With GW (G₀W₀@r2SCAN), we obtain for a neutral P-on-N antisite (next to 2 Al and 2 In) in In5Al2N2P5 (Imm2, No. 44) (28-atom supercell) a calculated max. energy gap near EF of 0.825 eV and a calculated E_LUMO − E_HOMO of 0.825 eV. With HSE06, we obtain for a Ge substitutional on As in K2Ca2PAs (P4mm, No. 99) (substituted fraction x = 1/4) a calculated max. energy gap near EF of 1.104 eV, a calculated E_LUMO − E_HOMO of 0.000 eV, a total spin magnetic moment of the cell of 1 μ_B and a maximum spin magnetic moment on a single atom of 0.463 μ_B. Calculations on SnSi5C6 (R3, No. 146) with LDA yield a calculated max. energy gap near EF of 2.287 eV and a calculated E_LUMO − E_HOMO of 2.287 eV. Calculations on a P substitutional on Si (site 4 of 4) in TiSi4C5 (Cm, No. 8) (substituted fraction x = 1/12) with HSEsol yield a calculated max. energy gap near EF of 2.076 eV and a calculated E_LUMO − E_HOMO of 0.000 eV. With TM, we obtain for a neutral Br vacancy defect in CsScCdBr6 (P312, No. 149) (27-atom supercell) a calculated max. energy gap near EF of 3.114 eV and a calculated E_LUMO − E_HOMO of 0.131 eV. Calculations on a Bi substitutional on Si in thortveitite-type scandium disilicate (substituted fraction x = 1/8) with HSE06 yield a calculated max. energy gap near EF of 2.782 eV, a calculated E_LUMO − E_HOMO of 1.815 eV, a total spin magnetic moment of the cell of 1 μ_B and a maximum spin magnetic moment on a single atom of 0.379 μ_B. With LDA, we obtain for a Mg substitutional on Zn (site 1 of 3) in CdZn3Se4 (Cm, No. 8) (substituted fraction x = 1/12) a calculated max. energy gap near EF of 0.983 eV and a calculated E_LUMO − E_HOMO of 0.983 eV. Experiment gives CdZn3Se4 (alloy, F-43m) a band gap of 2.46 eV (film, 15 K, photoluminescence). Calculations on Mg3Pb4S3Se4 (Cm, No. 8) with LDA yield a calculated max. energy gap near EF of 0.290 eV and a calculated E_LUMO − E_HOMO of 0.290 eV. With r2SCAN-L, we obtain for a Mg substitutional on Cu in stannite Cu2CdSnTe4 (substituted fraction x = 1/8) a calculated max. energy gap near EF of 0.598 eV and a calculated E_LUMO − E_HOMO of 0.000 eV. Calculations on neutral Li in an interstitial position in Sr2Zn2Sb2O (P63/mmc, No. 194) (42-atom supercell) with r2SCAN yield a calculated max. energy gap near EF of 0.942 eV and a calculated E_LUMO − E_HOMO of 0.000 eV. Calculations on a neutral Se-on-As antisite in FrAsSe3 (P21) (30-atom cell) with DD-RSH-CAM (remark: doubtful) yield a calculated max. energy gap near EF of 1.457 eV. Calculations on CdZnSSe (P-4m2, No. 115) with DD-RSH-CAM yield a calculated max. energy gap near EF of 2.399 eV and a calculated E_LUMO − E_HOMO of 2.399 eV. Experimentally, Cd0.5Zn0.5S0.5Se0.5 (wurtzite, P63mc) has a band gap of 2.45 eV (film, 300 K, optical transmission).